Benchmark for Ga2Se2Te (I41md)

### Lattice constant c
| source | value | notes |
|---|---|---|
| r²SCAN | 10.82 Å | calculated |
| HSE | 10.89 Å | calculated |
| expt. | 10.72 Å | diffraction |

### Volume
| source | value | notes |
|---|---|---|
| WC | 28.35 Å³/atom | calculated |
| GGA-PBE | 30.46 Å³/atom | calculated |
| r²SCAN | 29.17 Å³/atom | calculated |
| GGA-PBEsol | 28.21 Å³/atom | calculated |
| r²SCAN+rVV10 | 28.28 Å³/atom | calculated |
| r²SCAN+SOC | 29.2 Å³/atom | calculated |
| PET-OMat-S (machine-learned potential) | 30.33 Å³/atom | calculated |
| PBEsol+SOC | 28.25 Å³/atom | calculated |
| PET-OMAD-S (machine-learned potential) | 28.16 Å³/atom | calculated |
| HSE | 29.41 Å³/atom | calculated |
| SOGGA | 27.56 Å³/atom | calculated |
| DFT-LDA | 27.4 Å³/atom | calculated |
| PET-MAD-S 1.6 (machine-learned potential) | 28.98 Å³/atom | calculated |
| HSE06+D3 | 27.07 Å³/atom | calculated |
| expt. | 28.26 Å³/atom | diffraction |

### Lattice constant a
| source | value | notes |
|---|---|---|
| HSE | 7.349 Å | calculated |
| r²SCAN | 7.342 Å | calculated |
| expt. | 7.261 Å | diffraction |